Computed values

Compound & Symmetry & Case & Method & Remark & Result & observed \\
\hline
Ba$_{2}$LaTi$_{3}$H$_{3}$O$_{6}$ & P$\bar{3}$m1 & - & r2SCAN meta-GGA & - & maximum on-site magnetic moment 0.68 μ_B; spontaneous magnetization 0.00 T; abs((N_↑ − N_↓)/(N_↑ + N_↓)) at E$_{F}$ 0.00 %; energetic preference for ferromagnetism over the lowest-lying alternative ordering -35 meV per magnetic atom & - \\
W$_{2}$Mo$_{2}$Mn & P4/nmm & - & r2SCAN meta-GGA & - & V/N 16 Å³/atom & - \\
Ta$_{15}$CrC$_{16}$ & Im$\bar{3}$m & double counting: fixed, bands: pbesol, kelvin: 600 & PBEsol+DMFT at 600 K with a fixed double counting, paramagnetic & - & DMFT gap in the paramagnetic phase 0.0 eV; correlation-induced mass enhancement calculated with DMFT 1.48; Sommerfeld coefficient γ per formula unit from DMFT 41.0 mJ/(mol K²); long-lived local magnetic moment (DMFT) 1.45 μ_B; instantaneous local moment (DFT+DMFT) 2.37 μ_B & - \\
KCoO$_{2}$ & I$\bar{4}$2d & - & r2SCAN+U & - & maximum on-site magnetic moment 2.74 μ_B; spontaneous magnetization 0.00 T; energetic preference for ferromagnetism over the lowest-lying alternative ordering -305 meV per magnetic atom & - \\
V$_{6}$SbP & P4$_{2}$22 & - & PBEsol+DMFT at 600 K with a fixed double counting, paramagnetic & - & DMFT gap in the paramagnetic phase 0.0 eV; correlation-induced mass enhancement calculated with DMFT 1.30; Sommerfeld coefficient γ per formula unit from DMFT 22.2 mJ/(mol K²); highest DMFT-calculated instantaneous local moment along the quantization axis 1.95 μ_B; DMFT long-time local moment along one axis in the paramagnetic state, maximum over sites 0.30 μ_B & - \\
NiGe$_{3}$ & P$\bar{3}$m1 & - & r2SCAN meta-GGA & - & ΔH$_{f}$ -0.1 eV per atom & - \\
Zr3N4 & R-3m & - & r2SCAN meta-GGA & - & ΔH$_{f}$ -1.8 eV per atom & - \\
V$_{2}$AlAs$_{3}$ & I4/mmm & - & r2SCAN+rVV10 & - & maximum on-site magnetic moment 1.91 μ_B; spontaneous magnetization 0.00 T; abs((N_↑ − N_↓)/(N_↑ + N_↓)) at E$_{F}$ 0.00 %; energetic preference for ferromagnetism over the lowest-lying alternative ordering -116 meV per magnetic atom & - \\
Sn2OS3 & P2/m & - & r2SCAN+rVV10 & - & V/N 20 Å³/atom & - \\
ZnMnGeO$_{4}$(101) surface & Pnma & - & r2SCAN+U & - & γ$_{surf}$ 1.1 J/m^2 & - \\
BeMn$_{2}$F$_{6}$ & C2/c & - & r2SCAN+U & - & V/N 12 Å³/atom & - \\
LiTiO$_{2}$ & C2/m & bands: r2scan, kelvin: 600 & r2SCAN+DMFT on the frontier bands at 600 K & - & instantaneous local magnetic moment along one axis from DMFT on the frontier bands 0.99 μ_B & - \\
InS & Pnnm & - & HSE06 hybrid DFT & - & theoretical minimum direct band gap 2.54 eV; theoretical band gap with SOC 2.21 eV & smallest direct gap = 2.44 eV (single crystal, 300 K, optical measurements), band gap = 2.07 eV (β, orthorhombic, indirect) \\
cubic K2SiH6 & Fm-3m & - & r2SCAN meta-GGA & - & bulk modulus B 21 GPa & - \\
YSn & Cmcm & - & the RPA on formation and cohesion (on r2SCAN's orbitals) & from white Sn & ΔE$_{f}$^RPA -0.90 eV per atom & - \\
Sc$_{2}$Ge & P4/nmm & - & r2SCAN meta-GGA & - & density ρ 4.36 g/cm3; energy above the convex hull of competing phases 57 meV per atom; E$_{coh}$ 4.74 eV per atom; total density of states (TDOS) at E$_{F}$ 0.55 per eV per atom & - \\